{"formula": "cubic YZrZn4", "sg": "F-43m", "case": "neutral vacant yttrium site, 24-atom simulation cell, with respect to the elemental phases", "xc": "PET-OMat-S (machine-learned potential)", "ΔE_f [eV]": 2.1}
{"formula": "rhombohedral InGaF6(11-20) slab", "sg": "R-3", "case": "film 10.3 angstroms in thickness", "xc": "DFT (r2SCAN)", "E_vac − E_CBM [eV]": 6.0}
{"formula": "lithium niobate-type magnesium titanium trioxide", "xc": "DFT (r2SCAN)", "hole eff. mass (directional harmonic avg.) [mₑ]": 1.980}
{"formula": "W2C", "sg": "Pbcn", "xc": "DFT-PBEsol", "DOS within ~0.4 eV of E_F [states/eV per atom]": 0.477}
{"formula": "tetragonal Ca2BiF(001) slab", "sg": "P4/nmm", "case": "film 8.8 angstroms in thickness", "xc": "SevenNet-0 (machine-learned potential)", "surface energy σ [J m-2]": 0.2}
{"formula": "orthorhombic HfWTi2O8", "sg": "Cmmm", "xc": "DFT (r2SCAN)", "cell parameter a [Å]": 6.615, "b lattice parameter [Å]": 6.697, "c-axis length [Å]": 6.050, "density [g/cm^3]": 7.261, "mean nearest-neighbour (NN) spacing [Å]": 1.974, "shortest interatomic distance [Å]": 1.959}
{"formula": "tetragonal digallium pentatelluride", "sg": "I4/m", "xc": "hybrid DFT (HSE06)", "computed widest gap in the density of states around E_F [eV]": 1.632, "computed energy of the lowest unoccupied state relative to the highest occupied state [eV]": 1.632, "observed": "Ga2Te5 (I4/m): smallest direct gap = 1.36 eV (film, optical absorption corrected for scattering)"}
{"formula": "monoclinic Pd3Pt2NiGe3", "sg": "Pm", "case": "zinc at the platinum position (4-fold site), site fraction 1/8", "xc": "optB88-vdW", "DOS within ~0.4 eV of E_F [states/eV per atom]": 0.219}